Computed values

| Formula | Space group | System | Method | Result | experiment |
|---|---|---|---|---|---|
| Ge₂SO₁₂Se₃ | R-3 | (0001) facet | r²SCAN+rVV10 | surface energy σ 0.95 J/m^2 | - |
| CsCl-type IrTi | - | - | r2SCAN | cell volume per atom 15.0 A^3/atom | IrTi (P4/mmm): volume 14.74 Å³/atom (diffraction) |
| AuK₃ | Cmcm | - | r²SCAN+rVV10 | exfoliation energy (E_exf) 24.7 meV/Å²; non-dispersion part of the exfoliation energy 20.9 meV/Å² | - |
| CuPO₃ | Pnma | - | r²SCAN+rVV10 | density ρ 3.63 g cm⁻³; formation energy with respect to competing phases 122 meV/atom; cohesive energy (E_coh) 4.93 eV/atom | - |
| V₂SiO₄ | Pmma | - | HSE06 | computed smallest valence-to-conduction band separation at the same k-point 2.67 eV | - |
| Bi₂MgSc | P-3m1 | (10-11) facet | RPBE | N adsorption energy (RPBE) -1.22 eV | - |
| Be₃MgTeSe₃ | Pmn2₁ | - | r2SCAN | cell volume per atom 20.6 A^3/atom | - |
| Pt₂As | P6₃/mmc | (11-21) facet | r2SCAN | work function 5.15 eV | - |
| W₂ZnCaNa₈N₈ | C2 | - | the study of doping limits (r²SCAN, against HSE06's band edges) | n-type doping limit below the conduction band minimum 1.04 eV | - |
| molybdenum ditelluride | R3m | - | HSE06+D3 | computed smallest valence-to-conduction band separation at the same k-point 1.66 eV; computed band gap with SOC 0.88 eV; density ρ 8.43 g cm⁻³; formation energy with respect to competing phases 8 meV/atom | MoTe2 (P63/mmc): smallest direct gap 1.06 eV (spectroscopic ellipsometry), band gap 1.0 eV (single crystal, resistivity versus temperature), density 7.7 g/cm³ |
| Pd₁₆Y₆Si₇ | Fm-3m | - | r2SCAN | cell volume per atom 16.6 A^3/atom | - |
| Sn₇Co₁₆Fe₇HfP | F-43m | - | r2SCAN | formation energy per atom -0.10 eV/atom | - |
| Au₂₁Ag₂Ba₄Cs₂ | C2/m | - | r²SCAN+rVV10 | G 14 GPa; E-modulus 38 GPa | - |
| MgSi2O5 | Pbam | - | r2SCAN | density ρ 3.00 g cm⁻³; formation energy with respect to competing phases 54 meV/atom; cohesive energy (E_coh) 6.15 eV/atom | - |
| SrGeSi5N8 | Cm | - | HSE06 | net spin moment 0.00 μB per atom | - |
| ZrMgN₂ | P3m1 | - | r2SCAN | density ρ 4.69 g cm⁻³; cohesive energy (E_coh) 5.76 eV/atom | - |